Relaxed structures from a DFT study of Ni on Pb's site in Pb2ZrTiO6 (R3m)

They can include metastable forms and reference structures, such as a clean host or a free molecule. Learned potentials proposed many of the starting structures, and made any amorphous part.

A periodic cell (1 Ni, 36 O, 11 Pb, 6 Ti and 6 Zr atoms, charge +2), relaxed in DD-RSH-CAM with forces of up to 0.15 eV/Å left:
60
Lattice="5.7339 -6.621 -4.7477 -2.867 8.2762 -4.7477 5.7339 6.621 4.7477" pbc="T T T"
O 4.116 2.423 -7.601
Ti 2.915 1.631 -6.238
O 5.819 -1.694 -5.35
O 4.18 0.807 -5.267
O 2.703 3.33 -5.33
O 7.131 5.795 -5.343
O 1.398 5.932 -5.33
O 4.279 5.831 -5.223
Pb 6.045 3.176 -4.989
Pb 0.202 3.289 -4.899
Pb 2.9 -1.623 -4.775
Pb 2.79 8.032 -4.76
Zr 5.685 0.018 -3.859
Zr 8.666 5.011 -3.931
Zr 2.954 4.81 -3.804
O 7.009 4.049 -2.993
O 1.212 4.22 -3.002
O 4.233 -1.014 -2.93
O 7.273 -0.829 -2.877
O 8.415 6.701 -2.86
O 7.134 9.025 -2.919
O 2.734 6.638 -2.828
O 1.42 9.01 -2.831
O 4.175 9 -2.839
O 5.474 1.632 -2.702
O 4.15 3.808 -2.616
Pb 8.662 1.466 -2.451
Pb 0.257 6.474 -2.471
Pb 5.878 6.769 -2.462
Pb 5.5 -3.288 -2.436
Ni 3.56 1.912 -1.948
Ti -0.151 3.36 -1.648
Ti 5.935 3.453 -1.607
Ti 8.526 -1.739 -1.466
Ti 2.863 -1.527 -1.532
Ti 2.934 8.286 -1.497
O 1.775 2.506 -0.881
O 3.022 0.21 -0.749
O 8.656 -0.026 -0.601
O 7.215 2.528 -0.632
O 5.842 5 -0.648
O 7.082 7.536 -0.597
O 2.757 9.939 -0.581
O 10.151 2.454 -0.538
O 4.209 7.434 -0.528
O 1.366 7.551 -0.491
O 4.292 12.526 -0.546
O 4.461 2.6 -0.297
Pb 11.228 0.01 -0.026
Pb 2.875 5.023 0.08
Zr 8.492 1.676 0.86
Zr 5.803 6.688 0.872
Zr 2.801 1.573 0.983
O 4.256 5.719 1.816
O 7.239 5.687 1.846
O 2.781 3.374 1.909
O 8.588 3.362 1.914
O 5.684 8.41 1.869
O 4.286 10.731 1.975
Pb 5.767 3.489 2.293

A periodic cell (1 Ni, 36 O, 11 Pb, 6 Ti and 6 Zr atoms, charge +2), relaxed in DD-RSH-CAM:
60
Lattice="5.7339 -6.621 -4.7477 -2.867 8.2762 -4.7477 5.7339 6.621 4.7477" pbc="T T T"
O 4.279 2.352 -7.535
Ti 2.994 1.64 -6.343
O 5.867 -1.664 -5.397
O 4.354 0.794 -5.275
O 7.098 5.669 -5.272
O 4.233 5.752 -5.308
O 1.285 5.58 -5.159
O 2.794 3.141 -5.123
Pb 5.773 3.289 -4.705
Pb 2.848 8.282 -4.716
Ni 1.514 2.37 -3.996
Zr 8.542 5.118 -3.887
Zr 5.643 0.009 -3.819
Zr 2.964 4.918 -3.79
O -1.135 4.164 -3.133
O 7.216 -0.969 -2.887
O 0.189 1.688 -2.889
O 7.318 3.904 -2.913
O 4.318 8.792 -2.946
O 7.329 8.96 -2.942
O 4.31 -1.107 -2.762
O 5.814 1.7 -2.779
O 1.539 3.821 -2.847
O 4.577 4.165 -2.825
O 2.784 6.64 -2.798
O 1.589 9.105 -2.833
O 8.546 6.573 -2.579
Pb 8.473 1.787 -2.48
Pb 5.643 -3.172 -2.395
Pb 0.101 6.727 -2.4
Pb 5.731 6.707 -2.427
O 5.655 11.263 -2.443
Ti 2.8 -1.379 -1.593
Ti 8.554 -1.669 -1.494
Ti 5.673 3.249 -1.463
Ti 0.107 3.304 -1.499
Ti 2.941 8.22 -1.489
O 3.324 9.941 -0.667
O 8.612 -0.096 -0.574
O 10.093 2.443 -0.647
O 5.998 4.962 -0.579
O 4.308 7.304 -0.581
O 2.922 -0.01 -0.5
O 7.242 2.467 -0.522
O 1.514 7.551 -0.496
O 4.282 12.562 -0.511
O 1.3 2.467 -0.356
O 4.444 2.579 -0.371
O 7.211 7.54 -0.41
Pb 5.411 10.727 -0.372
Pb 8.356 5.052 -0.257
Pb 0.002 0.337 -0.187
Pb 2.727 4.965 0.002
Zr 8.605 1.562 0.839
Zr 2.883 1.682 0.818
Zr 5.665 6.581 0.872
O 7.298 5.633 1.836
O 2.911 3.37 1.905
O 4.268 5.649 1.934
Pb 5.499 3.326 2.204

A periodic cell (1 Ni, 36 O, 11 Pb, 6 Ti and 6 Zr atoms, charge +2, net moment 2 μB), relaxed in DD-RSH-CAM with forces of up to 0.16 eV/Å left:
60
Lattice="5.7339 -6.621 -4.7477 -2.867 8.2762 -4.7477 5.7339 6.621 4.7477" pbc="T T T"
O 4.336 2.344 -7.462
Ti 2.877 1.705 -6.45
O 5.856 -1.69 -5.355
O 4.24 5.743 -5.291
O 7.09 5.691 -5.272
O 4.419 0.754 -5.23
O 2.931 3.096 -5.084
O 1.29 5.44 -5.099
Pb 5.538 3.199 -4.789
Zr 8.467 5.102 -3.927
Zr 5.657 -0.004 -3.819
Zr 2.892 4.948 -3.769
Ni 1.848 2.147 -3.711
O -1.079 4.127 -3.158
O 4.361 8.837 -2.967
O 7.24 -1.004 -2.865
O 0.208 1.602 -2.772
O 5.842 1.701 -2.804
O 7.345 3.942 -2.792
O 4.56 4.127 -2.834
O 7.329 8.971 -2.845
O 1.615 9.083 -2.822
O 4.339 -1.101 -2.708
O 1.641 3.82 -2.654
O 2.915 6.641 -2.745
O 8.712 6.563 -2.599
Pb 5.516 6.792 -2.562
Pb 8.418 1.856 -2.548
O 5.662 11.328 -2.479
Pb 5.673 -3.13 -2.393
Pb -0.157 6.709 -2.446
Ti 2.769 -1.374 -1.634
Ti 8.538 -1.651 -1.482
Ti 0.131 3.332 -1.5
Ti 5.653 3.296 -1.488
Ti 2.834 8.242 -1.527
O 10.093 2.405 -0.631
O 4.369 7.401 -0.598
O 3.275 9.968 -0.645
O 8.651 -0.114 -0.526
O 2.897 -0.021 -0.499
O 7.193 2.348 -0.531
O 5.926 4.894 -0.506
O 1.567 7.534 -0.45
O 4.273 12.574 -0.509
O 4.449 2.511 -0.391
Pb 8.367 5.252 -0.354
O 7.333 7.386 -0.394
Pb 5.324 10.725 -0.445
O 1.282 2.443 -0.314
Pb 5.74 0.193 -0.049
Pb 2.711 4.959 -0.025
Zr 2.854 1.653 0.82
Zr 8.613 1.653 0.779
Zr 5.622 6.604 0.792
O 2.956 3.354 1.893
O 4.291 5.654 1.943
O 7.296 5.705 1.861
Pb 5.441 3.416 2.124
Pb 5.706 6.985 4.274

A periodic cell (36 O, 12 Pb, 6 Ti and 6 Zr atoms), relaxed in HSE06 with forces of up to 0.13 eV/Å left:
60
Lattice="5.7339 -6.621 -4.7477 -2.867 8.2762 -4.7477 5.7339 6.621 4.7477" pbc="T T T"
O 4.188 2.439 -7.592
Ti 2.933 1.652 -6.233
O 5.753 -1.651 -5.322
O 4.255 0.844 -5.269
O 2.79 3.309 -5.321
O 1.413 5.784 -5.322
O 4.314 5.814 -5.299
O 7.165 5.82 -5.325
Pb 5.848 3.246 -4.76
Pb 8.517 8.259 -4.759
Pb 2.91 -1.676 -4.731
Pb 0.102 3.327 -4.749
Zr 5.751 -0.022 -3.87
Zr 8.653 4.943 -3.866
Zr 2.931 4.969 -3.878
O 4.255 -0.896 -2.856
O 7.302 -0.837 -2.879
O 5.795 1.746 -2.888
O 4.352 4.029 -2.852
O 1.36 4.129 -2.892
O 7.064 4.139 -2.878
O 2.764 6.714 -2.866
O 8.509 6.715 -2.875
O 4.184 9.043 -2.857
O 1.491 9.087 -2.894
O 7.221 9.066 -2.895
Pb 0.196 6.551 -2.451
Pb 5.561 -3.346 -2.439
Pb 8.596 1.565 -2.435
Pb 2.919 1.756 -2.415
Pb 5.934 6.603 -2.445
Ti 8.574 -1.685 -1.485
Ti 2.84 -1.626 -1.47
Ti -0.009 3.288 -1.478
Ti 5.753 3.32 -1.485
Ti 2.917 8.268 -1.479
O 2.89 -0.014 -0.551
O 8.64 0.006 -0.59
O 1.454 2.501 -0.584
O 4.331 2.457 -0.574
O 7.173 2.487 -0.581
O 10.071 2.485 -0.555
O 5.746 4.954 -0.572
O 7.15 7.449 -0.592
O 1.408 7.477 -0.584
O 2.796 9.933 -0.566
O 4.303 12.416 -0.565
O 4.247 7.452 -0.529
Pb 5.638 0.033 -0.001
Pb 2.93 4.994 0.004
Zr 8.552 1.632 0.877
Zr 2.818 1.659 0.893
Zr 5.782 6.636 0.883
O 2.92 3.424 1.875
O 8.662 3.391 1.859
O 7.277 5.725 1.872
O 4.255 5.758 1.861
O 5.772 8.384 1.874
O 4.391 10.708 1.89
Pb 5.647 3.319 2.332

A periodic cell (36 O, 12 Pb, 6 Ti and 6 Zr atoms), relaxed in DD-RSH-CAM with forces of up to 0.12 eV/Å left:
60
Lattice="5.7339 -6.621 -4.7477 -2.867 8.2762 -4.7477 5.7339 6.621 4.7477" pbc="T T T"
O 4.18 2.431 -7.616
Ti 2.942 1.634 -6.236
O 5.76 -1.669 -5.336
O 4.26 0.838 -5.288
O 2.808 3.302 -5.344
O 1.404 5.781 -5.338
O 4.311 5.799 -5.324
O 7.156 5.8 -5.339
Pb 5.877 3.246 -4.751
Pb 2.906 -1.67 -4.726
Pb 0.095 3.329 -4.737
Pb 2.784 8.293 -4.731
Pb 8.532 8.281 -4.743
Zr 5.765 -0.028 -3.871
Zr 2.949 4.95 -3.877
Zr 8.659 4.952 -3.864
O 4.236 -0.887 -2.88
O 7.296 -0.867 -2.888
O 5.779 1.731 -2.896
O 4.372 4.028 -2.858
O 1.363 4.106 -2.905
O 7.086 4.106 -2.892
O 2.77 6.698 -2.878
O 8.515 6.71 -2.878
O 1.479 9.04 -2.904
O 4.19 9.025 -2.867
O 7.21 9.046 -2.914
Pb 5.607 -3.348 -2.402
Pb 8.61 1.624 -2.397
Pb 2.95 1.712 -2.406
Pb 0.222 6.573 -2.44
Pb 5.927 6.636 -2.418
Ti 8.576 -1.669 -1.493
Ti 2.855 -1.639 -1.488
Ti 0.01 3.288 -1.488
Ti 5.752 3.319 -1.494
Ti 2.93 8.282 -1.483
O 2.889 -0.023 -0.579
O 8.627 -0.012 -0.597
O 1.447 2.48 -0.589
O 4.332 2.453 -0.591
O 7.179 2.474 -0.594
O 10.074 2.466 -0.579
O 5.751 4.938 -0.586
O 7.164 7.441 -0.594
O 1.422 7.457 -0.594
O 2.802 9.914 -0.569
O 4.298 12.406 -0.588
O 4.262 7.449 -0.55
Pb 2.932 4.97 0.018
Zr 2.832 1.648 0.891
Zr 8.554 1.64 0.878
Zr 5.778 6.635 0.873
O 8.646 3.387 1.849
O 2.898 3.402 1.863
O 4.27 5.718 1.851
O 7.26 5.706 1.856
O 5.766 8.373 1.862
O 4.396 10.693 1.871
Pb 5.659 3.394 2.345

A periodic cell (1 Ni, 36 O, 11 Pb, 6 Ti and 6 Zr atoms, charge +2), relaxed in HSE06 with forces of up to 0.12 eV/Å left:
60
Lattice="5.7339 -6.621 -4.7477 -2.867 8.2762 -4.7477 5.7339 6.621 4.7477" pbc="T T T"
O 4.125 2.41 -7.642
Ti 2.912 1.637 -6.241
O 7.148 5.794 -5.352
O 5.804 -1.672 -5.341
O 4.187 0.806 -5.276
O 2.712 3.342 -5.34
O 1.397 5.933 -5.305
O 4.303 5.829 -5.181
Pb 6.008 3.194 -5.026
Pb 0.179 3.294 -4.928
Pb 2.904 -1.638 -4.818
Pb 2.797 8.124 -4.777
Zr 5.684 0.02 -3.851
Zr 8.65 4.99 -3.925
Zr 2.915 4.838 -3.812
O 6.976 4.02 -3.017
O 1.176 4.217 -3.014
O 4.233 -1.05 -2.938
O 7.263 -0.828 -2.861
O 1.421 8.991 -2.851
O 4.185 8.982 -2.859
O 7.146 9.013 -2.904
O 2.727 6.633 -2.792
O 8.409 6.677 -2.848
O 5.404 1.62 -2.658
O 4.089 3.791 -2.573
Pb 5.52 -3.293 -2.465
Pb 8.702 1.472 -2.493
Pb 0.233 6.51 -2.481
Pb 5.887 6.759 -2.501
Ni 3.564 2.004 -1.854
Ti -0.128 3.366 -1.629
Ti 5.928 3.43 -1.581
Ti 8.518 -1.738 -1.467
Ti 2.88 -1.534 -1.539
Ti 2.933 8.273 -1.494
O 1.838 2.607 -0.853
O 3.031 0.256 -0.798
O 5.849 5.003 -0.658
O 8.677 -0.015 -0.61
O 7.249 2.54 -0.633
O 7.082 7.542 -0.589
O 2.771 9.955 -0.597
O 10.189 2.469 -0.475
O 4.209 7.445 -0.506
O 1.349 7.596 -0.458
O 4.293 12.524 -0.529
O 4.452 2.575 -0.325
Pb 11.269 0.003 -0.047
Pb 2.878 4.923 0.05
Zr 2.821 1.589 0.949
Zr 8.518 1.669 0.858
Zr 5.806 6.677 0.86
O 4.26 5.662 1.783
O 7.226 5.652 1.844
O 2.749 3.361 1.923
O 5.667 8.379 1.909
O 8.592 3.339 1.952
O 4.257 10.701 1.997
Pb 5.778 3.511 2.281

A periodic cell (1 Ni, 36 O, 11 Pb, 6 Ti and 6 Zr atoms), relaxed in HSE06 with forces of up to 0.12 eV/Å left:
60
Lattice="5.7339 -6.621 -4.7477 -2.867 8.2762 -4.7477 5.7339 6.621 4.7477" pbc="T T T"
O 4.311 2.356 -7.658
Ti 2.811 1.626 -6.231
O 4.306 0.831 -5.375
O 7.177 5.803 -5.351
O 5.614 -1.667 -5.298
O 2.95 3.318 -5.334
O 1.447 5.787 -5.327
O 4.33 5.8 -5.332
Pb 5.726 -6.52 -4.764
Pb 2.945 -1.584 -4.767
Pb 5.54 3.302 -4.792
Pb 3.003 8.163 -4.661
Zr 5.837 -0.036 -3.977
Zr 8.5 5 -3.883
Zr 2.775 4.872 -3.843
O 7.269 -0.917 -2.892
O 4.21 -0.747 -2.889
O 5.603 1.723 -2.904
O 7.075 4.024 -2.862
O 4.412 4.183 -2.906
O 2.979 6.681 -2.911
O 8.62 6.721 -2.864
O 1.552 9.016 -2.906
O 4.274 9.012 -2.875
O 7.31 9.118 -2.877
O 1.27 4.103 -2.821
Pb 8.736 1.84 -2.455
Pb 5.485 6.598 -2.455
Pb -0.174 6.744 -2.522
Pb 5.68 -3.319 -2.411
Ni 4.051 0.976 -1.911
Ti 2.797 -1.714 -1.498
Ti 8.557 -1.609 -1.497
Ti 0.084 3.297 -1.469
Ti 5.784 3.354 -1.503
Ti 2.832 8.341 -1.487
O 2.891 -0.005 -0.629
O 4.295 2.463 -0.639
O 9.994 2.465 -0.589
O 5.659 4.942 -0.555
O 1.447 7.452 -0.591
O 4.295 7.45 -0.57
O 2.896 9.918 -0.573
O 8.591 -0.031 -0.532
O 7.144 2.508 -0.548
O 7.206 7.443 -0.532
O 4.351 12.412 -0.507
O 1.305 2.514 -0.416
Pb 2.994 4.98 -0.029
Pb 5.569 9.955 0.014
Zr 2.879 1.657 0.796
Zr 8.615 1.699 0.869
Zr 5.8 6.668 0.91
O 3.004 3.377 1.835
O 4.267 10.666 1.832
O 8.722 3.432 1.88
O 7.204 5.628 1.883
O 4.266 5.712 1.852
O 5.622 8.378 1.907
Pb 5.536 3.442 2.243

A periodic cell (1 Ni, 36 O, 11 Pb, 6 Ti and 6 Zr atoms, charge -2, net moment 2 μB), relaxed in HSE06 with forces of up to 0.13 eV/Å left:
60
Lattice="5.7339 -6.621 -4.7477 -2.867 8.2762 -4.7477 5.7339 6.621 4.7477" pbc="T T T"
O 4.275 2.448 -7.64
Ti 2.811 1.637 -6.233
O 4.327 0.855 -5.389
O 5.614 -1.64 -5.331
O 2.968 3.313 -5.321
O 1.448 5.746 -5.292
O 4.298 5.814 -5.341
O 7.098 5.783 -5.308
Pb 2.922 -1.679 -4.774
Pb 5.615 3.341 -4.764
Pb 3.059 8.123 -4.78
Zr 5.746 0.006 -3.936
Zr 2.774 4.881 -3.862
Zr 8.541 5.024 -3.882
O 7.201 -0.873 -2.91
O 4.171 -0.777 -2.921
O 5.633 1.778 -2.899
O 7.078 4.056 -2.864
O 4.439 4.225 -2.914
O 2.952 6.661 -2.886
O 8.641 6.738 -2.853
O 1.52 9 -2.89
O 4.238 9.046 -2.87
O 1.272 4.09 -2.83
O 7.296 9.097 -2.828
Pb 5.509 6.506 -2.463
Pb -0.084 6.756 -2.476
Pb 5.904 -3.361 -2.435
Pb 8.691 1.768 -2.439
Ni 4.097 0.972 -1.803
Ti 2.908 -1.69 -1.554
Ti 8.642 -1.669 -1.52
Ti 0.056 3.309 -1.471
Ti 5.755 3.322 -1.506
Ti 2.841 8.321 -1.509
O 8.544 -0.007 -0.589
O 7.104 2.491 -0.572
O 9.946 2.515 -0.597
O 4.274 2.601 -0.558
O 5.701 4.992 -0.593
O 1.427 7.433 -0.61
O 4.283 7.436 -0.581
O 2.875 9.876 -0.552
O 2.742 0.072 -0.543
O 7.201 7.467 -0.514
O 4.201 12.365 -0.534
O 1.259 2.541 -0.401
Pb 0.276 0.053 -0.088
Pb 2.909 4.979 -0.002
Pb 5.593 9.972 0.021
Zr 2.954 1.664 0.794
Zr 8.678 1.592 0.867
Zr 5.776 6.664 0.879
O 8.535 3.361 1.813
O 4.199 5.734 1.84
O 4.286 10.679 1.838
O 2.797 3.418 1.867
O 7.125 5.616 1.882
O 5.597 8.372 1.906
Pb 5.956 3.408 2.269

A periodic cell (1 Ni, 36 O, 11 Pb, 6 Ti and 6 Zr atoms), relaxed in DD-RSH-CAM with forces of up to 0.19 eV/Å left:
60
Lattice="5.7339 -6.621 -4.7477 -2.867 8.2762 -4.7477 5.7339 6.621 4.7477" pbc="T T T"
O 4.324 2.345 -7.687
Pb 2.816 4.939 -7.139
Ti 2.802 1.621 -6.235
O 4.294 0.83 -5.397
O 4.362 5.774 -5.352
O 7.182 5.797 -5.362
O 5.604 -1.663 -5.291
O 2.946 3.314 -5.342
O 1.458 5.796 -5.334
Pb 2.93 -1.559 -4.751
Pb 5.505 3.322 -4.79
Pb 5.715 -6.518 -4.737
Pb 3.022 8.147 -4.661
Zr 5.841 -0.035 -3.98
Zr 8.488 4.998 -3.879
Zr 2.756 4.867 -3.827
O 3.007 -3.167 -2.878
O 7.276 -0.913 -2.898
O 4.198 -0.677 -2.877
O 5.533 1.687 -2.873
O 7.065 4.004 -2.869
O 4.411 4.182 -2.921
O 2.974 6.661 -2.886
O 8.599 6.721 -2.869
O 1.563 9.016 -2.91
O 4.289 9.015 -2.852
O 7.318 9.128 -2.886
O 1.251 4.112 -2.814
Pb -0.174 6.75 -2.498
Pb 8.733 1.843 -2.434
Pb 5.469 6.596 -2.429
Ni 4.13 0.919 -1.868
Ti 2.809 -1.701 -1.508
Ti 8.572 -1.605 -1.502
Ti 0.083 3.296 -1.454
Ti 5.769 3.337 -1.517
Ti 2.824 8.347 -1.494
O 2.955 0.029 -0.688
O 4.296 2.389 -0.7
O 7.141 2.507 -0.553
O 9.987 2.473 -0.595
O 5.636 4.912 -0.559
O 4.28 7.443 -0.564
O 1.441 7.461 -0.586
O 2.9 9.92 -0.578
O 8.612 -0.037 -0.535
O 7.198 7.441 -0.541
O 4.367 12.441 -0.509
O 1.293 2.525 -0.404
Pb 2.997 4.997 -0.009
Pb 5.556 9.955 0.033
Zr 2.888 1.657 0.773
Zr 8.606 1.702 0.877
Zr 5.806 6.678 0.916
O 3.038 3.378 1.801
O 4.254 10.672 1.826
O 7.201 5.628 1.879
O 4.266 5.728 1.852
O 5.616 8.388 1.904
Pb 5.549 3.437 2.264

A periodic cell (1 Ni, 36 O, 11 Pb, 6 Ti and 6 Zr atoms, net moment 2 μB), relaxed in DD-RSH-CAM:
60
Lattice="5.7339 -6.621 -4.7477 -2.867 8.2762 -4.7477 5.7339 6.621 4.7477" pbc="T T T"
O 4.313 2.359 -7.667
Ti 2.806 1.625 -6.228
O 4.3 0.832 -5.381
O 4.339 5.796 -5.352
O 7.174 5.8 -5.353
O 5.631 -1.668 -5.31
O 2.948 3.314 -5.336
O 1.44 5.775 -5.333
Pb 5.529 3.307 -4.769
Pb 5.731 -6.521 -4.743
Pb 2.948 -1.578 -4.745
Pb 3.008 8.157 -4.644
Zr 5.856 -0.046 -3.986
Zr 8.494 5.004 -3.879
Zr 2.764 4.864 -3.843
O 7.286 -0.918 -2.907
O 4.218 -0.749 -2.91
O 5.6 1.712 -2.91
O 7.069 4.035 -2.86
O 4.402 4.168 -2.912
O 2.975 6.674 -2.921
O 8.615 6.73 -2.868
O 1.554 9.017 -2.901
O 4.267 9.007 -2.885
O 7.313 9.119 -2.88
O 1.268 4.096 -2.823
Pb -0.178 6.758 -2.509
Pb 5.673 -3.316 -2.385
Pb 8.73 1.843 -2.432
Pb 5.478 6.591 -2.437
Ni 4.032 0.975 -1.929
Ti 2.795 -1.717 -1.493
Ti 8.563 -1.603 -1.496
Ti 0.091 3.293 -1.463
Ti 5.781 3.354 -1.502
Ti 2.825 8.342 -1.49
O 2.897 -0.013 -0.63
O 4.303 2.462 -0.643
O 7.152 2.521 -0.559
O 9.999 2.473 -0.588
O 5.663 4.943 -0.569
O 1.448 7.448 -0.603
O 4.287 7.449 -0.578
O 2.887 9.912 -0.575
O 8.592 -0.032 -0.54
O 7.207 7.451 -0.531
O 4.35 12.412 -0.517
O 1.314 2.513 -0.423
Pb 3.012 4.97 -0.009
Pb 5.555 9.956 0.034
Zr 2.882 1.661 0.799
Zr 8.611 1.697 0.871
Zr 5.806 6.674 0.913
O 3.012 3.375 1.828
O 4.27 5.717 1.848
O 4.257 10.67 1.824
O 8.707 3.431 1.879
O 7.219 5.651 1.884
O 5.626 8.383 1.901
Pb 5.536 3.443 2.264

A periodic cell (1 Ni, 36 O, 11 Pb, 6 Ti and 6 Zr atoms, charge -2), relaxed in DD-RSH-CAM:
60
Lattice="5.7339 -6.621 -4.7477 -2.867 8.2762 -4.7477 5.7339 6.621 4.7477" pbc="T T T"
O 4.309 2.4 -7.656
Ti 2.798 1.637 -6.212
O 5.705 -1.61 -5.46
O 1.463 5.881 -5.377
O 4.249 0.809 -5.333
O 2.922 3.307 -5.323
O 7.068 5.81 -5.255
O 4.283 5.879 -5.306
Pb 3.087 8.05 -4.793
Pb 5.669 3.312 -4.7
Pb -2.62 8.261 -4.745
Zr 2.803 4.884 -3.889
Zr 8.573 5.025 -3.9
Zr 5.544 -0.034 -3.831
O 4.277 -1.498 -3.257
O 7.118 -0.878 -2.928
O 7.065 4.006 -2.908
O 1.28 4.065 -2.904
O 4.416 4.236 -2.901
O 2.845 6.649 -2.857
O 7.321 9.082 -2.875
O 5.45 1.734 -2.776
O 8.591 6.727 -2.841
O 1.521 9.045 -2.839
O 4.273 8.968 -2.829
Pb 5.879 -3.313 -2.485
Pb 8.757 1.677 -2.438
Pb 5.504 6.564 -2.404
Pb 0.001 6.715 -2.393
Ti 3.086 -1.442 -1.716
Ni 4.095 1.043 -1.68
Ti 8.672 -1.688 -1.505
Ti 0.103 3.312 -1.503
Ti 5.723 3.346 -1.47
Ti 2.805 8.334 -1.493
O 8.559 0.021 -0.621
O 2.891 0.153 -0.616
O 7.096 2.528 -0.565
O 9.926 2.59 -0.581
O 5.728 5.013 -0.587
O 4.228 7.41 -0.556
O 7.116 7.543 -0.55
O 2.915 9.918 -0.573
O 4.277 2.631 -0.51
O 1.382 7.505 -0.538
O 4.226 12.506 -0.528
O 1.276 2.578 -0.396
Pb 8.676 4.69 -0.288
Pb 2.805 5.122 0.021
Pb 5.614 9.979 -0.001
Zr 8.654 1.565 0.891
Zr 2.963 1.721 0.876
Zr 5.813 6.648 0.887
O 4.293 10.699 1.829
O 8.391 3.27 1.889
O 2.789 3.446 1.927
O 7.248 5.698 1.871
O 4.19 5.781 1.861
O 5.572 8.371 1.903
Pb 6.101 3.439 2.29

A periodic cell (1 Ni, 36 O, 11 Pb, 6 Ti and 6 Zr atoms, charge -2), relaxed in DD-RSH-CAM with forces of up to 0.11 eV/Å left:
60
Lattice="5.7339 -6.621 -4.7477 -2.867 8.2762 -4.7477 5.7339 6.621 4.7477" pbc="T T T"
O 4.277 2.45 -7.64
Pb 3.036 4.915 -7.152
Ti 2.805 1.636 -6.235
O 4.319 0.855 -5.393
O 4.308 5.816 -5.359
O 5.612 -1.641 -5.338
O 2.964 3.31 -5.326
O 1.468 5.738 -5.298
O 7.099 5.793 -5.311
Pb 2.941 -1.696 -4.76
Pb 3.057 8.131 -4.763
Pb 5.604 3.339 -4.739
Zr 5.755 0.004 -3.937
Zr 2.761 4.881 -3.855
Zr 8.536 5.024 -3.879
O 7.209 -0.867 -2.92
O 4.184 -0.783 -2.931
O 5.63 1.78 -2.902
O 7.06 4.066 -2.872
O 4.427 4.223 -2.919
O 2.955 6.662 -2.896
O 8.647 6.741 -2.858
O 1.527 9.002 -2.894
O 4.24 9.044 -2.879
O 1.267 4.086 -2.828
O 7.301 9.095 -2.826
Pb -0.098 6.762 -2.453
Pb 8.69 1.749 -2.417
Pb 5.495 6.497 -2.439
Ni 4.041 0.99 -1.836
Ti 2.917 -1.688 -1.553
Ti 8.652 -1.669 -1.522
Ti 0.056 3.308 -1.469
Ti 5.757 3.323 -1.504
Ti 2.835 8.32 -1.511
O 8.545 -0.004 -0.598
O 7.103 2.493 -0.592
O 9.946 2.516 -0.601
O 4.287 2.594 -0.556
O 5.692 4.992 -0.601
O 1.421 7.441 -0.62
O 4.274 7.436 -0.593
O 2.88 9.876 -0.565
O 2.742 0.071 -0.521
O 7.201 7.463 -0.52
O 4.193 12.361 -0.542
O 1.258 2.543 -0.41
Pb 0.301 0.054 -0.068
Pb 2.919 4.978 0.017
Pb 5.576 9.964 0.046
Zr 2.961 1.67 0.805
Zr 8.687 1.581 0.872
Zr 5.784 6.663 0.876
O 8.532 3.354 1.801
O 4.201 5.744 1.84
O 4.283 10.684 1.828
O 2.811 3.431 1.862
O 7.136 5.621 1.874
O 5.598 8.372 1.897
Pb 5.962 3.405 2.287
